First-principles data

| Formula | Space group | Case | Method | Remark | Result | measured |
|---|---|---|---|---|---|---|
| ordered In0.75Ga0.25P | P-43m | (001) plane strained biaxially by -3%, remaining dimensions unchanged | PBEsol | - | directionally averaged hole effective mass (harmonic mean) 0.188 m₀; E_strain 22.85 meV/atom; mean in-plane stress (negative in compression) -5.377 GPa | - |
| RbCuMnN2 | P-4m2 | - | PBEsol | - | net spin moment 0.59 μB/atom | - |
| RuO2 | P42/mnm | - | MACE-MPA-0 (machine-learned potential) | - | V/N 11.0 A^3/atom | volume = 10.45 Å³/atom (diffraction) |
| GeTiO2Te | I4mm | - | r2SCAN | doubtful: the gap is so narrow that the bands may be inverted | directionally averaged hole effective mass (harmonic mean) 0.636 m₀ | - |
| SnC3O8 | C2 | - | PBEsol | - | V/N 9.4 A^3/atom | - |
| HfGeSi2O8 | Imm2 | - | PBEsol | - | maximum first-shell bond length around hafnium 2.041 angstrom | - |
| CsCl-type RuAl | - | - | PBE | - | a 3.003 angstrom; D_calc 7.853 g/cm³; mean nearest-neighbour distance 2.601 angstrom; shortest center-to-vertex distance in the Ru coordination polyhedron 2.601 angstrom; maximum first-shell bond length around ruthenium 2.601 angstrom | a = 2.992 Å (diffraction), density = 7.87 g/cm³ (CsCl type (B2), theoretical density) |
| NbSiC2 | P3m1 | +1% (0001) biaxial strain | PBE | - | V/N 12.5 A^3/atom | - |
| TaMoC2 | R-3m | - | SCAN | doubtful: it includes the strain energy of another functional's geometry | E_f -0.22 eV atom⁻¹ | - |
| ordered Hf0.5Zr0.5O2 | Pban | -1% (100) biaxial strain | PBE | - | maximum first-shell bond length around zirconium 2.079 angstrom; lattice strain Δd/d0 of the (100) planes 0.396 % | - |
| BaIr2B2 | I4/mmm | lattice parameters set to BaIr2P2 values | r2SCAN | - | DOS near EF (about ±0.2 eV) 0.307 states/eV per atom | - |
| SrSnZr2O6 | Pmm2 | - | PBE | - | electron band mass 0.80 m₀ | - |
| MoRu2Al | Fm-3m | - | PW91 | - | E_f -0.31 eV atom⁻¹ | - |
| PtCrO2 | C2/m | - | PBE | - | V/N 11.3 A^3/atom | - |
| CsRbPtCl6 | F-43m | at 4 GPa | PBE | - | V/N 25.3 A^3/atom | - |
| thortveitite-type Cd2V2O7 | - | -3.6% (001) biaxial strain | GW (G₀W₀@PBE) | - | calculated E_gap 4.20 eV | - |